When TaB (Cmcm) is measured, the work function is 2.89 eV. DFT (PBE) predicts that the (110) surface of TaB [Fm-3m] (11.4 Å film) has a work function Φ of 4.27 eV.

DFT (PBEsol) gives the (001) face of CoWP [Pnma] (d_slab = 13.4 Å) a work function Φ of 4.41 eV.

r2SCAN meta-GGA predicts that the (110) face of RuFe2Ni [P4/mmm] (d_slab = 4.2 Å) (remark: doubtful: the cells may differ in a second way, such as a distortion that only some of them made, so their differences needn't come from the stated change) has a work function Φ of 4.79 eV.

rev-vdW-DF2 predicts that a freestanding sheet of ScGe2SbS5 [P3m1] (N = 2 layers) (remark: doubtful) has a work function Φ of 6.60 eV.

optB86b-vdW gives a (001) thin film of Ta2NbGe6 (approximately 14 Å in thickness, {0001}-oriented in the parent hexagonal frame, tungsten in place of the outermost tantalum) a work function Φ of 4.80 eV.

DFT-LDA gives the (010) face of CoPtSi2 [Pmc21] (d_slab = 17.7 Å) a work function Φ of 4.78 eV.

DFT (PBE) predicts that the (110) face of Li2PdGa [F-43m] (d_slab = 6.4 Å) has a work function Φ of 3.40 eV.

When Co (hcp, P63/mmc) is measured, the work function is 5.1 eV ((0001) face, 300 K, photoemission). DFT-LDA gives the (0001) surface of dhcp Co [P63/mmc] (14.1 Å film) a work function Φ of 5.33 eV.

In the lab, RuO2 (P42/mnm) shows a work function of 4.9 eV. r2SCAN+rVV10 predicts that the (001) face of rutile ruthenium(IV) oxide (d_slab = 4.6 Å) has a work function Φ of 4.50 eV.

Experimentally, Hf (P63/mmc) has a work function of 3.6 eV (thermionic). rSCAN predicts that the (110) face of face-centered cubic hafnium (d_slab = 18.7 Å) has a work function Φ of 3.38 eV.

DFT (PBEsol) gives the (10-10) face of ZrTi2N3 [P-3m1] (d_slab = 5.3 Å) a work function Φ of 4.10 eV.

DFT (PBE) predicts that a (110) film of Zr2PtCu (about 9 Å thick, with Li for the outermost Cu) has a work function Φ of 3.80 eV.

rev-vdW-DF2 gives the (110) face of ordered WGe0.5Si1.5 [P4mm] (d_slab = 4.6 Å) a work function Φ of 4.83 eV.

DFT (PBE) predicts that the (10-10) surface of TaNb5N6 [P-62m] (13.3 Å film) has a work function Φ of 4.05 eV.

optB88-vdW predicts that the (010) face of Hf2NiCu [Amm2] (d_slab = 6.4 Å) has a work function Φ of 3.77 eV.

revPBE predicts that the (100) face of ZrMoTe8 [P422] (d_slab = 13.1 Å) has a work function Φ of 4.56 eV.